Within r2SCAN+rVV10, SiP (space group P6̄2c) is found to have a volume per atom of 21.3 Å^3/atom. Measurements on SiP (Cmc21) find a volume of 20.64 Å³/atom (293 K, diffraction).
NiAlGe (space group F-43m) was studied in r²SCAN, where its volume per atom equals 14.6 Å^3/atom.
In2WN4 (space group I-42d) was studied in r2SCAN+rVV10, where its volume per atom equals 15.1 Å^3/atom.
KNaFeGeO₄ (space group I4̄) was studied in r2SCAN+U, where its volume per atom equals 13.8 Å^3/atom.
Mn₆MoO₁₂ (space group R3̄) was studied in r²SCAN, where its volume per atom equals 10.2 Å^3/atom.
AgAuGaAlTe₄ (space group I4̄) was studied in HSE, where its volume per atom equals 30.4 Å^3/atom.
V₃SbO₁₀ (space group P4/n) was studied in r2SCAN+rVV10, where its volume per atom equals 11.5 Å^3/atom.
Within r²SCAN, Zr7Al (space group Fm-3m) is found to have a volume per atom of 22.4 Å^3/atom.
CaSb₂Te₄ (space group R3̄m) was studied in r2SCAN+rVV10, where its volume per atom equals 32.9 Å^3/atom.
BaCeN₂ (space group P6₃/mmc) was studied in r²SCAN, where its volume per atom equals 18.6 Å^3/atom.
Within HSE06+D3, InGeSe (space group R-3m) is found to have a volume per atom of 26.0 Å^3/atom.
Within r²SCAN, ZnGaGeN₃ (space group C222₁) is found to have a volume per atom of 11.4 Å^3/atom.